[r²SCAN+rVV10] ScZrN2 in P6_3/mmc, #194: V/N = 11.6 Å3/atom
[r2SCAN] MnVO3 in Cc, #9: V/N = 10.1 Å3/atom
[r2SCAN] Al2TiO5 in Pnma, #62: V/N = 10.4 Å3/atom
[r²SCANh] In3Sn3RuSi2AsO8 in R3m, #160: V/N = 15.3 Å3/atom
[r2SCAN] Sc2CF2 in C2/m, #12: V/N = 15.3 Å3/atom
[HSE06] CuScSe2 in P3m1, #156: V/N = 21.2 Å3/atom
[r2SCAN] LiAlS2 in I-42d, #122: V/N = 19.8 Å3/atom
[r2SCAN] Al2PN in I-42d, #122: V/N = 14.7 Å3/atom
[r²SCAN+rVV10] B-Nb2O5: V/N = 11.9 Å3/atom [experiment: volume 11.91 Å³/atom (diffraction)]
[r²SCAN+rVV10] Ag7TlSe in I4/mmm, #139: V/N = 19.4 Å3/atom
[r²SCANh] ordered GaSb0.5As0.5 in Pmn2_1, #31: V/N = 25.5 Å3/atom
[r2SCAN] Sc2TcNi in P4/mmm: V/N = 16.3 Å3/atom
[r2SCAN] MoIrPt in Imm2, #44: V/N = 14.9 Å3/atom
[r²SCAN+rVV10] NaBiSe2 in R-3m, #166: V/N = 26.4 Å3/atom
[r2SCAN] Mg5Al6O14 in C2/m, #12: V/N = 9.4 Å3/atom
[r²SCAN+U] Pb2FeTaO6 in I4mm: V/N = 13.3 Å3/atom
[HSE06] ZnMnSe2 in I-42d, #122: V/N = 24.5 Å3/atom
[r²SCAN+U] zircon-type LuVO4 in I41/amd: V/N = 12.8 Å3/atom [experiment: volume 12.80 Å³/atom (298 K, diffraction)]
[r2SCAN] SnP2O6 in R-3, #148: V/N = 13.3 Å3/atom
[r2SCAN] Pr2Fe2O3Te2 in I4/mmm: V/N = 19.2 Å3/atom
[r2SCAN] Ca2Pd6Al in Fm-3m, #225: V/N = 17.9 Å3/atom
[r2SCAN] CsRbIr2Ta2O12 in Imm2, #44: V/N = 15.3 Å3/atom
[PBEsol] ordered Hf0.75Ti0.25N in I4/mmm, #139: V/N = 11.0 Å3/atom
[r²SCAN+U] NiMn(BO3)2 in R-3, #148: V/N = 8.6 Å3/atom